DFT results

BiTe2I4 (space group P-1) by DFT (LDA) => volume per atom 39.6 Å3/atom
tetragonal CdZr2Mo (space group P4/mmm) by TM (remark: doubtful) => mean Fermi speed 3.534 10⁵ m/s
hexagonal TiPtAl (space group P6_3/mmc) by LAK => electronic density of states near the Fermi level (within about 0.2 eV) 0.670 states/eV per atom
tetragonal Cu5PO4Te (space group P4/nmm) by r²SCAN+D4 => hole conductivity effective mass (directional harmonic mean) 0.675 m_e
CuSiO3 (space group Pmma), -2.4% biaxial strain in the (001) plane, other dimensions held by r²SCAN+D3(BJ) (remark: not the ground state) => theoretical bandgap energy 1.28 eV; vs measured: unstrained CuSiO3 (dehydrated dioptase, R-3): band gap 3.52 eV (powder, 300 K, UV-VIS reflectance)
LaNi2N4 (space group I41/a) by DFT-HSE06 => ΔHf 0.57 eV/atom
trigonal Ti4PtSe10 (space group P-3m1) by HSE06+D3(BJ) (remark: doubtful: it includes the strain energy of another functional's geometry) => ΔHf -1.09 eV/atom
trigonal Na2TcF6 (space group P-3m1) by r²SCAN+rVV10 (remark: doubtful: the average over energy may be far from the value at the Fermi level itself, and can even change the other way) => electronic density of states near the Fermi level (within about 0.2 eV) 1.597 states/eV per atom
BaPdAs (space group P-6m2) by DFT-r2SCAN => incompressibility 65 GPa
orthorhombic Mg4Mo3WN8 (space group Imm2), under biaxial strain of -2% in the (001) plane by GW (G₀W₀@r²SCAN) => theoretical Eg^dir 2.045 eV
tetragonal Y6Ga3O2 (space group I4/mmm) by DFT-PBEsol => ΔHf -1.44 eV/atom
cyclododecasulfur (sulfur), under biaxial strain of +1.6% in the (010) plane by rev-vdW-DF2 => volume per atom 26.0 Å3/atom; vs measured: unstrained S (Pnnm): volume 26.05 Å³/atom (diffraction)